First-principles data

HfSi3C4 [P3m1] by GFN1-xTB (tight binding) (remark: without LO-TO splitting) → ω_max(Γ) 838 1/cm
SrAl2SnO6 (strontium aluminum tin oxide) [I-42m] by MACE-MPA-0+D3(BJ) (machine-learned potential) (remark: without LO-TO splitting) → ω_max(Γ) 732 1/cm
CdZnSc4O8 [F-43m] by SevenNet-0 (machine-learned potential) (remark: without LO-TO splitting) → ω_max(Γ) 628 1/cm
BiSbSe3, sheet, -1% biaxial strain in its plane by DFT-PBEsol (remark: without LO-TO splitting) → ω_max(Γ) 206 1/cm
FeCoNi2Si8 (iron cobalt nickel silicide) [P4mm] by PET-OMat-S (machine-learned potential) (remark: without LO-TO splitting) → ω_max(Γ) 370 1/cm
BaCaF2Cl2 [P4mm], -0.8% uniaxial strain parallel to [001] by DFT (LDA) (remark: without LO-TO splitting) → ω_max(Γ) 323 1/cm
Ag2S [Fm-3m], on the lattice of Na2S by PBE+D3(BJ) (remark: without LO-TO splitting) → ω_max(Γ) 46 1/cm
GaAlO3 (gallium aluminum oxide) [R-3], +0.8% equibiaxial strain in (0001) by DFT-PBE (remark: without LO-TO splitting) → ω_max(Γ) 674 1/cm
Ru-Au-Ag compound RuAuAg2 [Pmm2] by PET-OMat-S (machine-learned potential) (remark: without LO-TO splitting) → ω_max(Γ) 175 1/cm
TiS2 [P-3m1], +2.4% uniaxial strain along [1-100], other dimensions held by PBE+D3(BJ) (remark: without LO-TO splitting) → ω_max(Γ) 369 1/cm
ScYAl2N4 (scandium yttrium aluminum nitride) [P4/mmm] by DFT (r2SCAN) (remark: without LO-TO splitting) → ω_max(Γ) 781 1/cm
zinc-blende GaN, +1.5% biaxial strain in (001), no Poisson relaxation by DFT-PBE (remark: without LO-TO splitting) → ω_max(Γ) 495 1/cm [experiment: unstrained GaN (F-43m): highest zone-centre phonon 552 cm⁻¹]
Al5GaP6 (aluminum gallium phosphide) [P31m], +1.6% equibiaxial strain in (0001) by DFT-PBE (remark: without LO-TO splitting) → ω_max(Γ) 411 1/cm
TiHfCo2Si2 (titanium hafnium cobalt silicide) [P2_1/m] by PET-OMat-S (machine-learned potential) (remark: without LO-TO splitting) → ω_max(Γ) 418 1/cm
wurtzite InSb [P6_3mc] by DFT-PBE (remark: without LO-TO splitting) → ω_max(Γ) 168 1/cm [experiment: InSb (zincblende, F-43m): highest zone-centre phonon 179.6 cm⁻¹ (300 K, polarized micro-Raman)]
half-Heusler ZrNiSn [F-43m] by DFT-PBEsol (remark: without LO-TO splitting) → ω_max(Γ) 231 1/cm
Ga4Te2SeS [P3m1] by SevenNet-l3i5+D3(BJ) (machine-learned potential) (remark: without LO-TO splitting) → ω_max(Γ) 271 1/cm
B1 CsI, +3% equibiaxial strain in (001) by DFT (r2SCAN) (remark: without LO-TO splitting) → ω_max(Γ) 67 1/cm [experiment: unstrained CsI (Pm-3m): highest zone-centre phonon 63.71 cm⁻¹ (measured phonon dispersion)]
Ge2Ga2Se5 [P-3m1] by DFT (LDA) (remark: without LO-TO splitting) → ω_max(Γ) 235 1/cm
Ta3Zr5Si8 (tantalum zirconium silicide) [Pmm2] by PET-OMat-S (machine-learned potential) (remark: without LO-TO splitting) → ω_max(Γ) 366 1/cm
Nb-W compound NbW [Cmmm] by DFT (LDA) (remark: without LO-TO splitting) → ω_max(Γ) 243 1/cm
Cs2Pb2F3I3 [Pmm2] by PET-MAD-S 1.6 (machine-learned potential) (remark: without LO-TO splitting) → ω_max(Γ) 375 1/cm
B2Al2N3P [Pmm2] by PET-OMAD-S (machine-learned potential) (remark: without LO-TO splitting) → ω_max(Γ) 944 1/cm
NaCl-type SnSb, +0.5% uniaxial strain parallel to [001] by DFT (r2SCAN) (remark: without LO-TO splitting) → ω_max(Γ) 73 1/cm